formula & space group & case & experiment & theory & remark & magnetic moment per atom [μB/atom] \\
\hline
Co2Ge & Pnma & -2% biaxial strain in the (010) plane & - & PBE & - & 0.31 \\
La3NiO6 & Cmc21 & - & - & r2SCAN & - & 0.30 \\
Na$_{5}$CoSO$_{2}$ & P4/mmm & -0.5% biaxial strain in the (001) plane & - & vdW-DF-cx & - & 0.22 \\
vanadium monoxide & Pm-3m & on the lattice of NbO & - & PBEsol & - & 0.09 \\
CaNi$_{2}$O$_{4}$ & Cmcm & - & - & PBE & - & 0.26 \\
Ta3MnAl2B & Fd-3m & - & - & PBE & - & 0.12 \\
FeNi$_{2}$O$_{3}$ & P-3m1 & +0.8% biaxial strain in the (10-10) plane & - & PBE & not the ground state & 1.29 \\
CoZn$_{5}$O$_{6}$ & Cm & - & - & PBEsol+U & not the ground state & 0.25 \\
Co2Cu & P-3m1 & +3% biaxial strain in the (0001) plane & - & PBE & - & 1.07 \\
lead cobalt tungstate & C2/m & - & - & PBE+U & - & 0.00 \\
CaCoO2 & P4/mmm & - & - & r2SCAN & - & 0.52 \\
alpha-cobalt & P6$_{3}$/mmc & - & saturation moment per atom = 1.72 μB (single crystal, Magnetization curves down to 2.4 K) & SCAN & - & 1.75 \\
BaSrRu$_{2}$O$_{6}$ & Fm-3m & - & - & HSE06 & - & 0.43 \\
CuMnVF$_{6}$ & P4$_{2}$nm & - & - & r2SCAN & - & 0.80 \\
Pb$_{2}$MnS$_{3}$ & C2/m & - & - & PBEsol & - & 0.00 \\
PbTiCl$_{6}$ & Pmma & - & - & LDA & - & 0.03 \\
Ni4BiB3O10 & Cm & - & - & PBE+U & - & 0.00 \\
Mn$_{2}$CoAgSb$_{2}$ & R3m & -3% uniaxial strain along [11-20], other dimensions held & - & vdW-DF-C09 & - & 1.34 \\
AlCoNi & P3m1 & - & - & revTPSS & - & 0.51 \\
La2CoO4 & I4/mmm & - & - & PBEsol & - & 0.22 \\
TiReSSe$_{3}$ & P3m1 & on the lattice of NbReSSe3 & - & LDA & - & 0.00 \\
LiFeHf$_{2}$F$_{11}$ & C2/m & - & - & r2SCAN & - & 0.27 \\
L10 NiFe & - & -4.5% biaxial strain in the (001) plane & unstrained Fe0.5Ni0.5 (alloy, Fm-3m): saturation moment per atom = 1.65 μB (magnetisation) & r2SCAN & - & 1.68 \\
BaMnO3 & P63cm & - & - & PBEsol & - & 0.60 \\
Ba$_{2}$Fe$_{2}$OS$_{2}$F$_{2}$ & I4/mmm & -1.2% uniaxial strain along [001] & - & PBEsol & - & 0.84 \\
HfVSe$_{4}$ & P2/m & - & - & LDA (VWN) & - & 0.16 \\
Fe$_{2}$CoPt & Pmmm & - & - & LDA & - & 1.71 \\
Cu2HgSnO4 (copper mercury tin oxide) & I-42m, tetragonal & - & - & PBEsol & - & 0.05 \\
barium manganese niobate & P-3m1 & - & saturation moment per atom = 0.3267 μB (polycrystal, in a saturating field, 1.5 K, dc magnetization up to 35 T) & PBE+U & - & 0.33 \\
FeCo2Ni & Cmmm & - & - & r2SCAN & - & 1.78 \\
FePtPd6 & P4/mmm & on the lattice of FePtNi6 & - & PBEsol & - & 0.49 \\
CuO2 & Fd-3m & - & - & vdW-DF2 & - & 0.00 \\